How well do first-principles methods describe SrMg2 Laves phase?

Lattice constant a. Calculations give 6.484 Å with PBE and 6.416 Å with PBEsol. Measurements give 6.43 Å (C14 (MgZn2 type)).

Volume. Calculations give 31.49 Å³/atom with MACE-MPA-0 (machine-learned potential), 31.34 Å³/atom with PBE, 31.06 Å³/atom with PET-OMat-S (machine-learned potential), 30.44 Å³/atom with PBEsol, 29.07 Å³/atom with LDA, 30.42 Å³/atom with PET-OMAD-S (machine-learned potential), 31.41 Å³/atom with r²SCAN and 32.19 Å³/atom with PET-MAD-S 1.6 (machine-learned potential). In the lab it is 31.40 Å³/atom (diffraction).

Formation energy. Calculations give -0.126 eV/atom with PET-MAD-S 1.6 (machine-learned potential), -0.109 eV/atom with PBEsol, -0.111 eV/atom with r²SCAN, -0.1 eV/atom with MACE-MPA-0 (machine-learned potential), -0.108 eV/atom with PET-OMAD-S (machine-learned potential), -0.099 eV/atom with PET-OMat-S (machine-learned potential) and -0.108 eV/atom with PBE. Experiment gives -21.3 kJ/mol, or -0.0737 eV/atom (formation enthalpy, Laves phase) and -21.4 kJ/mol, or -0.0738 eV per atom (formation enthalpy).

Lattice constant c. Calculations give 10.25 Å with PBE and 10.23 Å with PBEsol. Experiment gives 10.494 Å (MgZn2 type (C14)), 10.47 Å (C14 (MgZn2 type)) and 10.433 Å.